First-principles data

We ran PBE on Cd2TeS (space group Cm) and found that its average electron effective mass is 0.07 mₑ.
We ran PBEsol on SnCu₂Pd (space group No. 187) (remark: without LO-TO splitting) and found that its highest optical phonon frequency at Γ is 282 cm-1.
When NiAs-type NiTe (space group P63/mmc) is calculated with PBEsol, the calculated electronic band gap is 0.00 eV.
When ScLaO₃ (space group No. 187) (under 1.5 GPa) is calculated with PET-OMAD-S (machine-learned potential), the volume per atom is 18.4 Å³ per atom. When ScLaO3 (Pnma) at ambient pressure is measured, the volume is 13.31 Å³/atom (diffraction).
We ran PET-OMAD-S (machine-learned potential) on fluorite-type SrCl2 (space group Fm-3m) and found that its VRH Poisson's ratio is 0.325, its longitudinal wave velocity of the polycrystalline aggregate is 4.183 km/s, its shear sound speed (polycrystalline) is 2.131 km/s and its Debye temperature from elastic constants is 235.6 K. Experimentally, it has a Poisson's ratio of 0.327 (fluorite, single crystal, 298 K, isotropic Hill average from single-crystal elastic constants, Brillouin scattering), a longitudinal speed of sound of 4.284 km/s (fluorite, 298 K, isotropic Hill average from single-crystal constants, Brillouin scattering elastic constants), a transverse speed of sound of 2.25 km/s (195 K, orientational average) and a Debye temperature of 235.7 K (fluorite, single crystal, 300 K, from elastic constants, isotropic Hill average from single-crystal elastic constants, ultrasonic pulse).
When rock-salt KCl (space group Fm-3m) is calculated with PBEsol, the length of lattice vector a is 6.247 Å, the ρ_calc is 2.031 g/cm3, the mean nearest-neighbour distance is 3.124 Å, the shortest K–neighbor distance in the first coordination shell is 3.124 Å and the longest center-to-vertex distance in the K coordination polyhedron is 3.124 Å. Experiment gives it a = 6.291 Å (rock salt) and a density of 1.984 g/cm³ (single crystal, 293 K).
We ran HSE06@PBE on CuAu-ordered GaInP₂ (space group No. 115) and found that its calculated electronic band gap is 1.77 eV. Measurements on GaInP2 (phase not stated) find a band gap of 1.8 eV.
When 3C-SiC (under biaxial strain of -3.6% in the (001) plane) is calculated with GFN1-xTB (tight binding) (remark: doubtful), the reciprocal of the direction-averaged inverse hole effective mass is 0.756 mₑ. Experiment gives unstrained SiC (3C, F-43m) a hole mass of 0.45 m_e.
When AlRh₃Y (space group No. 221) is calculated with LDA, the formation energy from the elements is -0.26 eV/atom.
We ran PBE on alpha-Ca and found that its second-order elastic constant C44 is 14.17 GPa, its VRH Poisson's ratio is 0.298, its longitudinal wave velocity of the polycrystalline aggregate is 4.240 km/s, its shear sound speed (polycrystalline) is 2.273 km/s and its Debye temperature from elastic constants is 217.2 K. Experiment gives Ca (Fm-3m) a C44 of 16.3 GPa (inelastic neutron scattering), a Poisson's ratio of 0.305, a longitudinal speed of sound of 4.39 km/s, a transverse speed of sound of 2210 m/s (fcc (A1), 348 K) and a Debye temperature of 230 K (fcc, low-temperature value).
When rock-salt VC (space group No. 225) is calculated with PBEsol, the D(E) averaged from about 0.2 eV below to about 0.2 eV above E_F is 0.546 states/eV per atom, the mean Fermi velocity ⟨v_F⟩ is 4.788 10⁵ m/s, the polycrystalline shear modulus in the Voigt-Reuss-Hill approximation is 226.1 GPa, the polycrystalline Young's modulus (Hill) is 551.9 GPa, the second-order elastic constant C11 is 703.9 GPa and the second-order elastic constant C12 is 142.2 GPa. When it is measured, the shear modulus is 163 GPa (polycrystal, 298 K) and the Young's modulus is 422 GPa.
When AlBAs2 (space group R3m) (+0.8% biaxial strain in the (0001) plane) is calculated with PBEsol, the length of lattice vector a is 3.708 Å, the cell parameter along the c axis is 18.55 Å, the ρ_calc is 4.233 g/cm3, the mean nearest-neighbour distance is 2.187 Å, the shortest As–neighbor distance in the first coordination shell is 2.074 Å and the longest center-to-vertex distance in the As coordination polyhedron is 2.464 Å.
We ran GW (G0W0@PBE) on B₂NP (space group No. 156) (ε_[11̄00] = +0.8%, uniaxial) and found that its calculated electronic band gap is 1.07 eV.
When W₂Ti (space group No. 139) is calculated with PBEsol, the length of lattice vector a is 3.140 Å, the cell parameter along the c axis is 9.490 Å, the ρ_calc is 14.75 g/cm3 and the mean nearest-neighbour distance is 2.699 Å.
When ZnSe (under 3 GPa) is calculated with HSE06@PBE, the calculated electronic band gap is 2.60 eV. In experiments on ZnSe (F-43m) at ambient pressure, the band gap is 2.58 eV (298 K, direct).
We ran LDA on Nowotny–Juza ZnLiP (ε_[001] = -1.5%, uniaxial) and found that its E_strain is 1.303 meV/atom and its uniaxial stress (+ tensile, − compressive) is -1.921 GPa.
When antifluorite K2Se (space group Fm-3m) is calculated with PBEsol, the K_0 is 17 GPa.
We ran PBEsol on Be₄Te₃S (space group No. 215) and found that its Γ-point frequency of the computational cell's topmost phonon branch is 567.3 cm-1 and its BeTe–BeS mixing energy (F4̄3m endmembers as reference) is 65.98 meV/atom.
We ran PBEsol on AlB2-type TiB₂ (space group No. 191) and found that its D(E) averaged from about 0.2 eV below to about 0.2 eV above E_F is 0.125 states/eV per atom, its polycrystalline shear modulus in the Voigt-Reuss-Hill approximation is 269.6 GPa, its polycrystalline Young's modulus (Hill) is 604.2 GPa, its second-order elastic constant C11 is 675.9 GPa, its second-order elastic constant C12 is 71.19 GPa and its second-order elastic constant C13 is 110.8 GPa. In experiments on TiB2 (P6/mmm), the shear modulus is 238 GPa (typical polycrystalline ceramic, density 4.48 g/cm3), the Young's modulus is 510 GPa (fibre), the C11 is 660 GPa (single crystal, dynamic resonance), the C12 is 48.98 GPa (single crystal, 300 K) and the C13 is 93 GPa (single crystal, dynamic resonance).
When NaIn (space group Fd-3m) (+2.4% biaxial strain in the (001) plane) is calculated with PBEsol, the volume per atom is 24.9 Å³ per atom. As measured, unstrained NaIn (Fd-3m) has a volume of 24.63 Å³/atom (diffraction).
When wurtzite BeO (under biaxial strain of -0.5% in the (0001) plane) is calculated with PBE, the calculated electronic band gap is 7.54 eV. When unstrained BeO (bromellite, P63mc) is measured, the band gap is 10.2 eV.
We ran TPSS on In₂ScYN₄ (space group No. 119) and found that its average electron effective mass is 0.18 mₑ.
When wurtzite BP (space group P63mc) is calculated with PBEsol, the shear sound speed (polycrystalline) is 7.382 km/s and the Debye temperature from elastic constants is 1066 K. Experiment gives BP (F-43m) a Debye temperature of 985 K.
When La₂O₂Se (space group No. 164) is calculated with PBEsol (remark: doubtful), the average electron effective mass is 0.85 mₑ.